First-principles data

Sb2O2S (Pnnm)
functional: HSE
calculated band gap: 1.23 eV

PbF4 (I4/mmm), +1% biaxial strain in the (001) plane
functional: LDA
calculated band gap: 1.85 eV

TiNi2 (Fd-3m), -0.8% uniaxial strain along [001]
functional: r²SCAN
DOS within ~0.2 eV of EF: 1.168 states/eV per atom
E_strain: 0.552 meV atom⁻¹
uniaxial stress (+ tensile, − compressive): -1.813 GPa

BeZn4S3Se2 (R3m)
functional: r²SCAN
cell volume per atom: 19.8 Å³ per atom

WNi3 (Pm-3n)
functional: GGA-PBEsol
remark: without LO-TO splitting
highest phonon wavenumber at q = 0 (without LO–TO splitting): 422 cm⁻¹

V5Ag (Cmmm)
functional: optB86b-vdW
cell volume per atom: 13.8 Å³ per atom

CsSrTlCl6 (P312)
functional: r2SCAN+SOC
remark: doubtful
directionally averaged hole effective mass (harmonic mean): 5.703 m_0

InAlSe2 (R3m)
functional: LDA
cell volume per atom: 21.8 Å³ per atom

rhombohedral Sb2Te3
functional: HISS+SOC
remark: doubtful: the gap is so narrow that the bands may be crossed or inverted
calculated band gap: 0.02 eV
experimental value: band gap 0.28 eV

CaAgSeCl (R-3m)
functional: PET-OMat-S+D3(BJ) (machine-learned potential)
cell volume per atom: 24.0 Å³ per atom

LaMg (Cmcm), on the lattice of LaIn
functional: MACE-MPA-0 (machine-learned potential)
remark: without LO-TO splitting
highest phonon wavenumber at q = 0 (without LO–TO splitting): 241 cm⁻¹

ScPtPdIn (F-43m)
functional: SCAN
cell volume per atom: 17.1 Å³ per atom

Ag3AuTe2 (R32)
functional: LDA
remark: doubtful: it includes the strain energy of another functional's geometry
formation enthalpy: 0.16 eV per atom

La3SeS2 (P-3m1)
functional: HSE
calculated band gap: 0.00 eV

ScRh2NiB (P4/mmm)
functional: MS2
remark: doubtful: it includes the strain energy of another functional's geometry
formation enthalpy: -0.64 eV per atom

BaCaBiBr (R-3m)
functional: PET-OMat-S (machine-learned potential)
formation enthalpy: -1.45 eV per atom

SnGeP2 (I-42d)
functional: r²SCAN
DOS within ~0.2 eV of EF: 0.217 states/eV per atom

ZrSn2S3Se3 (P3m1), +0.75% uniaxial strain along [11-20]
functional: PET-MAD-S 1.6+D3(BJ) (machine-learned potential)
remark: without LO-TO splitting
highest phonon wavenumber at q = 0 (without LO–TO splitting): 334 cm⁻¹

MgO2 (Pa-3)
functional: r²SCAN
arithmetic mean of the Voigt and Reuss shear moduli: 95.33 GPa
Hill Young's modulus EH: 235.0 GPa
c11: 275.2 GPa
c12: 82.13 GPa
c44: 94.54 GPa
Poisson's ratio νH in the Hill approximation: 0.233

In5Ga2Sb3As4 (R3m), -3.6% uniaxial strain along [0001]
functional: GGA-PBEsol
lowest q = 0 optical phonon frequency ν_opt (minus sign if imaginary): 20.81 cm⁻¹

Cs2AgTlCl2F4 (I4/mmm)
functional: GGA-PBEsol
remark: doubtful: the cell and its end members may not have kept one structure
energy relative to the composition-weighted average of Cs2AgTlF6 and Cs2AgTlCl6 in their Fm-3m forms: 38.89 meV atom⁻¹

Sr2MnO3 (Immm)
functional: r²SCAN
first-shell O bond distance (max.): 1.958 Å

Mo6IrPt (P4/mmm)
functional: PET-MAD-S 1.6 (machine-learned potential)
formation enthalpy: 0.00 eV per atom

Ga2SiS (I-42d), +2% uniaxial strain along [100]
functional: DD-RSH-CAM
calculated lowest direct bandgap: 2.153 eV